Calculated properties

Ga₂O₃ (C2/c, monoclinic), on the lattice of Ru2O3 / DFT (PBE) / calculated minimum direct band gap: 1.724 eV; vs measured: unstrained Ga2O3 (β, C2/m): smallest direct gap = 4.9 eV (ARPES)
MoSeTe, free-standing 2D crystal, +3% biaxial strain in its plane / DFT (PBEsol) / calculated minimum direct band gap: 1.137 eV
CaF₂ (Fm3̄m, cubic), +1% biaxial strain in the (001) plane / PBE0@PBE / calculated minimum direct band gap: 10.43 eV; vs measured: unstrained CaF2 (Fm-3m): smallest direct gap = 12.1 eV (far-UV reflectance)
K2HgO2 (I4/mmm), -3% biaxial strain in the (110) plane, other dimensions held / DFT (PBE) / calculated minimum direct band gap: 2.458 eV
ordered Ge₀.₅Si₀.₅O₂ (Cmmm, orthorhombic), on the lattice of SnSiO4 / hybrid DFT (HSE06) / calculated minimum direct band gap: 2.959 eV
Al₃N₈Ta₃ (Pm, monoclinic), +1.5% biaxial strain in the (001) plane / DFT (PBE) / calculated minimum direct band gap: 2.542 eV
InSe (I4/mcm), on the lattice of InTe / DFT (r2SCAN) / calculated minimum direct band gap: 0.736 eV; vs measured: unstrained InSe (rhombohedral, R3m): smallest direct gap = 1.35 eV
Al2SeS, sheet / hybrid DFT (HSE06) / calculated minimum direct band gap: 3.517 eV
ordered Mg₀.₂₅Zn₀.₇₅O (Pm, monoclinic) / PBE0@PBE / calculated minimum direct band gap: 3.694 eV; vs measured: Mg0.25Zn0.75O (alloy, wurtzite, P63mc): band gap = 3.8 eV (film, 300 K, optical absorption)
AgGa₂LiS₄ (I4̄2m, tetragonal), +2.4% biaxial strain in the (001) plane, other dimensions held / PBEsol+D3 / calculated minimum direct band gap: 1.347 eV
CaO₆PbTi₂ (P4/mmm, tetragonal), on the lattice of SrPbTi2O6 / DFT (r2SCAN) / calculated minimum direct band gap: 2.428 eV
AlAs₃Ga₂ (P3m1, trigonal), +2% uniaxial strain along [11-20], other dimensions held / DFT (PBEsol) / calculated minimum direct band gap: 0.503 eV
NbO₅Ta (P2₁/m, monoclinic) / DFT (PBE) / calculated minimum direct band gap: 2.172 eV
TlAlF4 (I4/mcm) / HSE06@PBE / calculated minimum direct band gap: 5.338 eV
SSeW, free-standing 2D crystal / DFT (PBE) / calculated minimum direct band gap: 1.713 eV
ordered MgSe₀.₇₅Te₀.₂₅ (Cm, monoclinic), +1.5% biaxial strain in the (001) plane / DFT (PBEsol) / calculated minimum direct band gap: 1.971 eV
fluorite-type Cl₂Sr, +2.25% shear strain between [110] and [001] / HSE06@PBE / calculated minimum direct band gap: 6.802 eV; vs measured: unstrained Cl2Sr (Fm-3m): band gap = 7.5 eV
BiO₆Pb₂Ta (R3̄, rhombohedral), +2% uniaxial strain along [11-20] / RPBE / calculated minimum direct band gap: 2.066 eV
ZB InP, -2% uniaxial strain along [110] / hybrid DFT (HSE06) / calculated minimum direct band gap: 1.171 eV; vs measured: unstrained InP (cubic, F-43m): band gap = 1.34 eV (293 K)
Pt2Ru2GeSi3 (Pm), -3% biaxial strain in the (001) plane / DFT (r2SCAN) (remark: doubtful: the gap is so narrow that the bands may be crossed or inverted) / calculated minimum direct band gap: 0.204 eV
Hf2ZrGeO8 (Pmm2) / GW (G0W0 from PBE) / calculated minimum direct band gap: 2.358 eV
PtS₄Zr (P2/m, monoclinic) / HSE06@PBE / calculated minimum direct band gap: 1.683 eV
O₄SiZn₂ phase II / PBE+D3(BJ) / calculated minimum direct band gap: 2.822 eV; vs measured: O4SiZn2 (willemite, R-3): band gap = 5.4 eV
Cl₂NPSn₂, free-standing 2D crystal / HSE06@PBE / calculated minimum direct band gap: 1.483 eV
rorisite (CaClF) (P4/nmm, tetragonal), at 5 GPa / GW (G0W0 from PBE) / calculated minimum direct band gap: 8.798 eV
ordered Cd₀.₁₂₅Hg₀.₁₂₅Zn₀.₇₅S (P3m1, trigonal), +4.5% shear strain between [11-20] and [1-100] / HSE06@PBE / calculated minimum direct band gap: 1.757 eV
FK (Fm3̄m, cubic), at 8 GPa / B3LYP / calculated minimum direct band gap: 9.445 eV; vs measured: FK (rock-salt, Fm-3m) at ambient pressure: band gap = 11.0 eV (approximate)
ordered Ge₀.₅Sn₀.₅O (P4mm, tetragonal) / GLLB-SC / calculated minimum direct band gap: 2.567 eV
As₂CaCd₂ (P3̄m1, trigonal), -1.5% biaxial strain in the (0001) plane / HSE06@PBE / calculated minimum direct band gap: 0.851 eV
As₄InLiSn₂ (I4̄, tetragonal), at 3 GPa / PBE0@PBE / calculated minimum direct band gap: 1.594 eV
Cl₆Cs₃Sc (Fm3̄m, cubic) / AM05 / calculated minimum direct band gap: 4.130 eV
bromellite (BeO), +2.25% shear strain between [0001] and [11-20] / hybrid DFT (HSE06) / calculated minimum direct band gap: 9.465 eV; vs measured: unstrained BeO (P63mc): band gap = 10.6 eV